r2SCAN run on Nb2Fe3Ga (P63/mmc, no. 194) finished: bulk modulus K = 164 GPa
r2SCAN run on Sr3Sc2O6(100) (I4/mmm, no. 139) finished: E_surf = 0.91 J/m²
the study of doping limits (r2SCAN+rVV10, against HSE06's band edges) run on Ba2Si5N8 (Pmn21, no. 31) finished: n-type doping limit below the conduction band minimum = 0.58 eV, p-type pinning level E_pin − E_VBM = 0.04 eV
r2SCAN+rVV10 run on Rb3GdBr6(10-1) (C2, no. 5) finished: CO adsorption energy with the functional used in this calculation = -0.544 eV, CO bond length after adsorption = 1.123 Å
r2SCAN run on PdCuZn3 (Pnma, no. 62) finished: total magnetic moment per atom = 0.00 μB per atom
r2SCAN run on Hf2TaMn3 (P63/mmc) finished: elongation of the Wulff shape = 1.11, equilibrium morphology flatness = 1, Wulff area fraction of the main facet family = 35 %, weighted surface energy of the Wulff shape = 2.215 J/m², nanoparticle formation energy (size 5 nm) = 0.153 eV/atom, sphericity of the Wulff shape = 0.97
r2SCAN+rVV10 run on stannite Cu2CdSnTe4 finished: average sound velocity vm = 2.03 km/s, maximum sound velocity over all directions = 3.83 km/s, min. single-crystal sound speed (all directions) = 1.43 km/s, acoustic impedance Z (polycrystal) = 21.9 MRayl, Cahill's glass limit of the phonon thermal conductivity at 300 K = 0.41 W/(m·K)
r2SCAN+rVV10 run on high-temperature barium metagermanate finished: volume = 16.7 Å³ per atom
r2SCAN+rVV10 run on ScWN2 (P-1, no. 2) finished: volume = 10.4 Å³ per atom
r2SCAN run on ThCo2Ni3(221) (Cmmm, no. 65) finished: electron work function = 3.86 eV
RPBE run on TaNiGe(210) (Pnma, no. 62), slab: large finished: H adsorption energy (RPBE) = -0.61 eV, N adsorption energy (RPBE) = -0.73 eV, ΔE_H* − ΔE_N* (RPBE) = 0.11 eV
r2SCAN+rVV10 run on SmCrB4 (Pbam), no spin finished: heat of formation = -0.61 eV/atom
HSE06 run on BiTaO4 (P-1) finished: computed minimum direct energy gap = 4.20 eV [observed: band gap 2.77 eV (powder, UV-visible diffuse reflectance)]
r2SCAN+U run on MgMn2O(PO4)2 (Pnma, no. 62) finished: shear modulus G = 37 GPa, elastic modulus = 94 GPa
r2SCAN+U run on NaGdTi2O6 (Pmn21, no. 31) finished: volume = 11.1 Å³ per atom
a fit to the RPA's screening (on r2SCAN's bands) run on ordered ZnSnSb0.5As1.5 (C2, no. 5) finished: range-separation parameter = 1.16 Å⁻¹
r2SCAN run on YPd4Si2(111) (P42/mnm, no. 136) finished: electron work function = 3.94 eV
r2SCAN run on Sr3BiN (P63/mmc, no. 194) finished: total magnetic moment per atom = 0.00 μB per atom
r2SCAN run on rock-salt YN (Fm-3m) finished: volumetric mass density = 5.82 g/cm³, formation energy ΔEcp relative to the most competing phases = -335 meV/atom, cohesive energy Ec = 6.42 eV/atom [observed: density 5.9 g/cm³, cohesive energy 1197 kJ/mol (heats of formation)]
a learned potential (on structures that it relaxed and DFT didn't) run on ZrFe4Al (F-43m, no. 216), ion: Fe, by: vacancy, directions: 1 finished: Fe vacancy migration barrier along the lowest-energy path (machine-learning potential) = 0.96 eV
RPBE run on Mg2Pd3Au (P21/m, no. 11), slab: large (remark: −1.30 eV on another face) finished: *CO adsorption energy ΔE from RPBE = -1.09 eV
the study of a defect (r2SCAN, against HSE06's band edges, with one trapped carrier's self-interaction removed) run on ordered CuAlTe0.5S1.5 (C2, no. 5), F interstitial defect finished: defect formation energy at mid-gap under the most favorable growth conditions = 1.31 eV, energy to form the interstitial from its elemental reservoir at a mid-gap Fermi level = -3.35 eV
r2SCAN+U run on Ba8HgNi7F32 (P1, no. 1) finished: volume = 15.0 Å³ per atom
r2SCAN+D4 run on PrO(NO3) (Aem2, no. 39) finished: bulk modulus K = 46 GPa